LDA gives KCu3Se2 (space group P-3m1) (remark: doubtful: it relaxed to a cell whose proportions differ from the given one's by over 8%; without LO-TO splitting) a highest Γ-point phonon frequency of 370 cm-1.
HSE gives Zn₄OTe₃ (space group P4̄3m) (remark: without LO-TO splitting) a highest Γ-point phonon frequency of 335 cm-1.
r²SCAN gives ordered MgSe₀.₅Te₀.₅ (space group I4̄2d) ((001) biaxial strain, ε_∥ = +2.4%, ε_⊥ = 0) (remark: without LO-TO splitting) a highest Γ-point phonon frequency of 286 cm-1.
PET-OMat-S (machine-learned potential) gives Nb₅In (space group P4/mmm) ((001) plane strained biaxially by +3.6%) (remark: without LO-TO splitting) a highest Γ-point phonon frequency of 206 cm-1.
GGA-PBEsol predicts that ZrMo₂SiC₄ (space group P3m1) ((101̄0) plane strained biaxially by +0.5%) (remark: without LO-TO splitting) has a highest Γ-point phonon frequency of 745 cm-1.
r²SCAN gives ZnAl₂GeN₄ (space group Pm) (remark: without LO-TO splitting) a highest Γ-point phonon frequency of 823 cm-1.
GGA-PBEsol gives SrZnGaN (space group P4/nmm) (remark: without LO-TO splitting) a highest Γ-point phonon frequency of 721 cm-1.
HISS predicts that Co₂N (space group Pnnm) (under +1.8% shear between [010] and [100]) (remark: doubtful: it relaxed to a cell whose proportions differ from the given one's by over 8%; without LO-TO splitting) has a highest Γ-point phonon frequency of 649 cm-1.
GGA-PBEsol predicts that AuBO₂ (space group Fmmm) (remark: without LO-TO splitting) has a highest Γ-point phonon frequency of 1192 cm-1.
PET-OMAD-S (machine-learned potential) predicts that YLaAl2Si2 (space group P-3m1) (remark: without LO-TO splitting) has a highest Γ-point phonon frequency of 430 cm-1.
GGA-PBEsol predicts that ordered Sn₀.₆Si₀.₃Ge₀.₁ (space group R3m) (ε_[112̄0] = -1%, uniaxial) (remark: without LO-TO splitting) has a highest Γ-point phonon frequency of 356 cm-1.
PET-OMAD-S (machine-learned potential) gives cinnabar-type HgTe ((112̄0) plane strained biaxially by +1%) (remark: without LO-TO splitting) a highest Γ-point phonon frequency of 167 cm-1. As measured, HgTe (zinc blende, F-43m) has a highest zone-centre phonon of 116 cm⁻¹ (film, 1.5 K, resonant Raman scattering).
GGA-PBEsol predicts that GaGeO₃ (space group P3̄1m) (ε_[112̄0] = -1.2%, uniaxial) (remark: without LO-TO splitting) has a highest Γ-point phonon frequency of 771 cm-1.
r²SCAN gives HgSnN₂ (space group I4̄2d) (remark: without LO-TO splitting) a highest Γ-point phonon frequency of 678 cm-1.
r²SCAN predicts that CuAuCdGeTe₄ (space group I4̄) (in the unit cell of CuAuCdSiTe₄) (remark: without LO-TO splitting) has a highest Γ-point phonon frequency of 222 cm-1.
LDA predicts that ordered ZrIn₀.₅Al₀.₅ (space group P4/mmm) (remark: without LO-TO splitting) has a highest Γ-point phonon frequency of 315 cm-1.
SOGGA11 predicts that ZrAuCuAl (space group F-43m) (on the lattice of ZrNiCuAl) (remark: without LO-TO splitting) has a highest Γ-point phonon frequency of 260 cm-1.
HSE gives Hf₂SiN (space group P6₃/mmc) (remark: without LO-TO splitting) a highest Γ-point phonon frequency of 535 cm-1.
GGA-PBEsol gives CaO₂ (space group Cmcm) (in the unit cell of SrO₂) (remark: without LO-TO splitting) a highest Γ-point phonon frequency of 864 cm-1.
optB88-vdW gives zinc-blende ZnSe (under 1 GPa pressure) (remark: without LO-TO splitting) a highest Γ-point phonon frequency of 201 cm-1. When ZnSe (zinc blende, F-43m) at ambient pressure is measured, the highest zone-centre phonon is 205 cm⁻¹ (powder, 300 K, Raman scattering).
PET-OMat-S (machine-learned potential) gives ordered Sr₂Sb₀.₅As₀.₅ (space group P4/mmm) (remark: without LO-TO splitting) a highest Γ-point phonon frequency of 138 cm-1.
HSE predicts that FrCs₃Br₄ (space group Cmmm) (remark: without LO-TO splitting) has a highest Γ-point phonon frequency of 82 cm-1.
LDA gives Ir₂InSn (space group P4/mmm) (remark: without LO-TO splitting) a highest Γ-point phonon frequency of 204 cm-1.
r²SCAN gives Mg3Cd2O5 (space group C2/m) (remark: without LO-TO splitting) a highest Γ-point phonon frequency of 554 cm-1.